Computed values

At the M08-SO level, GaAl3N4 in C2/m ((001) in-plane biaxial strain of -0.5%) shows a theoretical energy gap of 7.91 eV. Measurements on Al0.75Ga0.25N (alloy, wurtzite, P63mc) find a band gap of 5.25 eV (film, 300 K, deep-UV photoluminescence).
At the HSE06 hybrid DFT level, Sc3Te2Se in P-3m1 shows a D(E) averaged from about 0.2 eV below to about 0.2 eV above EF of 0.617 states/eV per atom, a Voigt–Reuss–Hill shear modulus of 35.62 GPa, a Hill Young's modulus EH of 91.97 GPa, an elastic constant C11 of 119.5 GPa, an elastic constant C12 of 42.66 GPa and an elastic constant C13 of 57.56 GPa.
According to DFT-LDA, IrSnTe4 in C2/m (remark: without LO-TO splitting) has a highest optical phonon frequency at Γ of 179 1/cm.
According to DFT-LDA, Y3AsS2 in P-3m1 has a D(E) averaged from about 0.2 eV below to about 0.2 eV above EF of 0.360 states/eV per atom.
According to Stillinger-Weber (force field), CdHgS2 in I-42d ((100) in-plane biaxial strain of +1%) has a lowest q = 0 optical phonon frequency ν_opt (minus sign if imaginary) of 88.36 1/cm.
According to PET-OMat-S (machine-learned potential), Mo4S7Te in R3m has a heat of formation of -0.62 eV/atom.
According to HSE12s, Sc2Ru3In in Cmmm has a D(E) averaged from about 0.2 eV below to about 0.2 eV above EF of 0.539 states/eV per atom.
At the r²SCAN+D3(BJ) level, silicon monophosphide (SiP) in P-3m1 ((0001) in-plane biaxial strain of +0.5%) shows an E_strained − E_unstrained of 0.654 meV atom⁻¹ and an average in-plane stress (σxx + σyy)/2 (tensile > 0) of 1.045 GPa.
According to r2SCAN meta-GGA, Heusler alloy TiRu2Ge has a volume per atom of 13.8 Å³/atom.
At the MACE-MPA-0 (machine-learned potential) level, Pd3Si2 in R-3m ((0001) in-plane biaxial strain of +1.2%) shows a volume per atom of 15.1 Å³/atom.
At the rVV10 level, Hf3SSe4Te in P3m1 (uniaxially strained by +1% along [11-20], zero transverse strain) (remark: without LO-TO splitting) shows a highest optical phonon frequency at Γ of 278 1/cm.
According to DFT (PBEsol), tetragonal lead(II) titanate in P4mm has a volume per atom of 12.7 Å³/atom. In experiments on it, the volume is 12.66 Å³/atom (90 K, diffraction).
According to r²SCAN+SOC, NbC in Cmcm (on the lattice of NbB) has a D(E) averaged from about 0.2 eV below to about 0.2 eV above EF of 0.537 states/eV per atom and a mean magnitude of the group velocity on the Fermi surface of 5.863 10⁵ m/s.
According to DFT (PBEsol), Mg4ZnGa in P4/mmm has a polarization-averaged intraband plasma energy of 8.253 eV, a bare in-plane plasma frequency ωp,ab of 8.329 eV, a bare c-axis plasma frequency ωp,c of 8.099 eV, a ρ0λ averaged over transport directions of 9.006 10⁻¹⁶ Ω m², a ρλ perpendicular to the c-axis of 8.967 10⁻¹⁶ Ω m² and a bulk resistivity × MFP, c direction of 9.085 10⁻¹⁶ Ω m².
According to HSE06 hybrid DFT, In4SbN3 in Pm-3m (remark: doubtful: the k-mesh, or the interpolation on it, may be too coarse) has a D(E) averaged from about 0.2 eV below to about 0.2 eV above EF of 0.224 states/eV per atom.
At the r2SCAN meta-GGA level, GeCu in P6_3/mmc shows an electron-phonon resistivity at 300 K of 9.7 μΩ-cm.